Calculated properties

compound	symmetry	system	method	remark	cell volume per atom [A^3/atom]	experimental value
perovskite rubidium manganese trifluoride	-	(001) plane strained biaxially by +1%	PBEsol	-	15.1	-
InGa3N3Sb	P3m1	(0001) plane strained biaxially by -2.4%	rVV10	-	16.0	-
Fe3Co4	R-3m	uniaxially strained by +0.8% along [11-20]	LDA	-	9.6	-
Ag2AuCl3	P-3m1	-	PBEsol	-	20.2	-
TaNbW2Mo2	Amm2	+0.8% biaxial strain in the (100) plane	MACE-MPA-0 (machine-learned potential)	-	16.8	-
Rb2Mg2SbBi	P4mm	+1% uniaxial strain along [001]	PET-MAD-S 1.6 (machine-learned potential)	-	34.9	-
HfWTi2O8	Cmmm	-1% uniaxial strain along [100]	PBEsol	doubtful	11.0	-
Rb2K3Cl5	C2/m	-	SevenNet-0+D3(BJ) (machine-learned potential)	-	28.2	-
rock-salt silver(I) chloride	-	-	PBE+D3(BJ)	-	21.1	volume 21.33 Å³/atom (diffraction)
ScTlS2	P63/mmc	+1% biaxial strain in the (10-10) plane	PBEsol	-	22.5	-
half-Heusler LuNiBi	-	-	PBE+U	-	21.5	-
Ga5N2P2As	Cm	-	MACE-MPA-0 (machine-learned potential)	-	17.4	-
LiPt6Pd	P4/mmm	-3% uniaxial strain along [001]	PET-OMat-S (machine-learned potential)	-	14.9	-
Pb3ZrHf2O9	Cm	-	PBEsol	-	14.3	-
YRe2SiC	Cmcm	pressure: 4 GPa	MACE-MPA-0 (machine-learned potential)	-	15.4	-
YSc2N3	P4/mmm	-	LDA	-	12.0	-